HSE run on beta-SnS, +2% equibiaxial strain in (010) finished: theoretical band gap = 1.2 eV [measured: unstrained SnS (herzenbergite, Pnma): band gap 1.1 eV (indirect)]
r²SCAN run on Y3NbO7 in Pnma, on the lattice of La3NbO7 (remark: without LO-TO splitting) finished: top optical phonon = 855 cm⁻¹
PET-OMat-S (machine-learned potential) run on Co2Ni2SnGe in Pmc21 finished: shear modulus (Hill average) = 44.44 GPa, Young's modulus (Hill average) = 122.0 GPa, Poisson's ratio (Hill average) = 0.373, longitudinal speed of sound in a polycrystal = 4.883 km/s, transverse speed of sound in a polycrystal = 2.199 km/s, elastic Debye temperature = 315.3 K
MVS run on ZrMnZn3Hg in #160, uniaxial strain ε = +0.8% along [0001] finished: density of states within about 0.2 eV of the Fermi level = 0.550 states/eV per atom, spin polarisation near the Fermi level = -19.59 %, largest spin moment on one atom = 3.733 μB
HSE06+D3 run on C12H10Cl2HgN2O4 in P-1, -1.5% biaxial strain in the (001) plane (remark: doubtful) finished: hole mass (harmonic mean over directions) = 2.657 m_e
HSE run on WIr2Co in #139 finished: volume = 14 Å³ per atom
r2SCAN+rVV10 run on ordered Hf0.5Ti0.5Te2 in #10 (remark: doubtful: it includes the strain energy of another functional's geometry) finished: energy of formation = -0.9 eV per atom
HSE run on Au5Al in #59 finished: energy of formation = -0.2 eV per atom
PET-OMAD-S (machine-learned potential) run on Hf2TaCo9 in #166, +0.75% equibiaxial strain in (0001) finished: energy relative to the unstrained cell = 1.984 meV/atom, mean in-plane stress, positive in tension = 3.442 GPa
r2SCAN0 run on K2CdGe in Cmcm, on the lattice of K2CdSn finished: theoretical band gap = 1.0 eV
HSE run on MgCN2 in R-3m, -1.5% biaxial strain in the (11-20) plane, other dimensions held finished: theoretical smallest direct gap = 5.870 eV, hole mass (harmonic mean over directions) = 1.110 m_e, energy relative to the unstrained cell = 5.256 meV/atom, mean in-plane stress, positive in tension = -5.319 GPa
HSE run on IrRu4Ni3 in P2/m finished: bulk modulus = 303 GPa
r²SCAN run on ordered In0.8Ga0.2Sb0.4As0.6 in #8, +1% biaxial (100) strain at constant perpendicular cell length finished: mean distance to the nearest neighbour = 2.627 Å, shortest distance from Sb to its first shell of neighbours = 2.674 Å, longest distance from Sb to its first shell of neighbours = 2.846 Å
r2SCANh run on kesterite Ag2ZnSiS4, -4.5% equibiaxial strain in (001) finished: theoretical smallest direct gap = 2.949 eV [measured: unstrained Ag2ZnSiS4 (Pc): optical gap 3.28 eV (at an unstated temperature, by diffuse reflectance spectroscopy)]
r2SCAN+D3(BJ) run on Hf3Ti3S2Se10 in Cm finished: mean distance from the Ti site to its 6 nearest neighbours = 2.553 Å
r²SCAN run on BaAg2MnS4 in #23 finished: energy of formation = -0.9 eV per atom
WC run on SrNiO3 in #186 finished: theoretical band gap = 1.2 eV
GGA-PBEsol run on ordered Hg0.25Cd0.75Se0.5Te0.5 in #160 finished: theoretical band gap = 0.0 eV
GGA-PBEsol run on In4Al3As4P3 in #160, under an applied pressure of 3 GPa finished: hole mass (harmonic mean over directions) = 0.173 m_e
HSE run on Mn16GaGe in C2/m finished: density of states within about 0.4 eV of the Fermi level = 0.554 states/eV per atom
SevenNet-l3i5 (machine-learned potential) run on CuZnO2 in #156 finished: bulk modulus = 110 GPa
MACE-MPA-0 (machine-learned potential) run on Ti5Cu4Al in #123 finished: volume = 15 Å³ per atom
HSE run on HfNb2Pd15Si3 in Cmmm, +0.8% uniaxial strain along [010] finished: theoretical band gap = 0.0 eV
r²SCAN run on Ba2MnZnO2SeS in #156, FM finished: net moment = 0.6 μB per atom
HSE06+D3 run on In4Ga2Se5S in #156 finished: mean electron mass = 0.15 electron masses
GGA-PBEsol run on UCoAl in P-62m, +1.5% biaxial strain in the (0001) plane (remark: doubtful) finished: net moment = 0.3 μB per atom
GGA-PBEsol run on SrIn2O4 in #40, +1.5% biaxial (001) strain at constant perpendicular cell length finished: mean electron mass = 0.30 electron masses
SevenNet-l3i5 (machine-learned potential) run on TiCo3Al5 in #44 (remark: doubtful: it relaxed to a cell whose proportions differ from the given one's by over 8%) finished: shear modulus (Hill average) = 18.64 GPa, Young's modulus (Hill average) = 52.50 GPa, Poisson's ratio (Hill average) = 0.408, longitudinal speed of sound in a polycrystal = 5.231 km/s, transverse speed of sound in a polycrystal = 2.057 km/s, elastic Debye temperature = 281.0 K
GGA-PBEsol run on In2GaBAs4 in #121 finished: bulk modulus = 71 GPa
r²SCAN run on Cd3PtGa3Ge2 in #189, under an applied pressure of 6 GPa finished: lattice constant a = 6.838 Å, lattice constant c = 3.978 Å, density = 9.140 g/cm³, mean distance to the nearest neighbour = 2.658 Å, shortest distance from Ga to its first shell of neighbours = 2.617 Å, longest distance from Ga to its first shell of neighbours = 3.115 Å
GGA-PBEsol run on Ta2W3Co4 in #164 finished: lowest optical phonon at the zone centre (negative if imaginary) = 60.57 cm⁻¹
HSE run on ZrIr in #123 finished: density of states within about 0.2 eV of the Fermi level = 0.595 states/eV per atom, mean Fermi velocity = 6.929 10⁵ m/s